First-principles data

Compound  Space group  Method  Remark  Result  experiment
orthorhombic Yb2SnS4  No. 65  r²SCAN  the magnetic order is undecided  largest atomic moment 0.32 μB; magnetisation 0.04 T; size of the spin polarisation at Fermi level 83 %; lead of parallel spins over the best other order -1 meV per magnetic atom  -
brownmillerite-type Ca2MnGaO5  No. 46  r²SCAN  -  largest atomic moment 3.29 μB; magnetisation 0.42 T; size of the spin polarisation at Fermi level 100 %; lead of parallel spins over the best other order 9 meV per magnetic atom  -
Ta3Co3B2P  P-6  r²SCAN  -  largest atomic moment 0.94 μB; magnetisation 0.00 T; size of the spin polarisation at Fermi level 0.0 %; lead of parallel spins over the best other order -35 meV per magnetic atom  -
hexagonal RbNbBr3  No. 194  r2SCAN+rVV10  -  largest atomic moment 1.62 μB; magnetisation 0.00 T; lead of parallel spins over the best other order -198 meV per magnetic atom  -
Na2VSe2  P-3m1  r2SCAN+rVV10  -  largest atomic moment 2.65 μB; magnetisation 0.32 T; lead of parallel spins over the best other order 0.6 meV per magnetic atom  -
hexagonal RbEuGdF6  No. 174  PBE  -  largest atomic moment 6.70 μB; magnetisation 0.00 T; size of the spin polarisation at Fermi level 0.0 %  -
monoclinic NaMnO2  No. 15  r2SCANh  -  largest atomic moment 3.29 μB; magnetisation 0.00 T; lead of parallel spins over the best other order -27 meV per magnetic atom  NaMnO2 (C2/m): ordered moment = 2.92 μB (for Mn, neutron powder diffraction)
tetragonal RbCrF3 perovskite  No. 140  r²SCAN  -  largest atomic moment 3.08 μB; magnetisation 0.00 T; lead of parallel spins over the best other order -7 meV per magnetic atom  -
tetragonal TiNb2Fe3C  No. 141  r²SCAN  -  largest atomic moment 2.56 μB; magnetisation 0.68 T; size of the spin polarisation at Fermi level 2 %; lead of parallel spins over the best other order 191.5 meV per magnetic atom  -
orthorhombic TiNiBe  No. 63  r²SCAN  the magnetic order is undecided  largest atomic moment 0.37 μB; magnetisation 0.15 T; size of the spin polarisation at Fermi level 33 %; lead of parallel spins over the best other order 3 meV per magnetic atom  -
triclinic CoSbF8  No. 2  r2SCAN+U  -  largest atomic moment 2.92 μB; magnetisation 0.00 T; lead of parallel spins over the best other order -1 meV per magnetic atom  -
rhombohedral Li2TlAgF6  No. 148  r²SCAN  -  largest atomic moment 0.90 μB; magnetisation 0.00 T; lead of parallel spins over the best other order -13 meV per magnetic atom  -
Sr2Fe3O6Br  Fmm2  r²SCAN  -  largest atomic moment 3.50 μB; magnetisation 0.00 T; lead of parallel spins over the best other order -450.9 meV per magnetic atom  -
rhombohedral GdO(OH)  No. 166  r2SCAN+rVV10  -  largest atomic moment 6.84 μB; magnetisation 0.00 T; lead of parallel spins over the best other order -4 meV per magnetic atom  -
triclinic CaFeF6  No. 2  r2SCAN+U  the magnetic order is undecided  largest atomic moment 3.29 μB; magnetisation 0.42 T; lead of parallel spins over the best other order 0.0 meV per magnetic atom  -
cubic YCmBr6  No. 201  r2SCAN+rVV10  the magnetic order is undecided  largest atomic moment 6.74 μB; magnetisation 0.28 T; lead of parallel spins over the best other order 0.0 meV per magnetic atom  -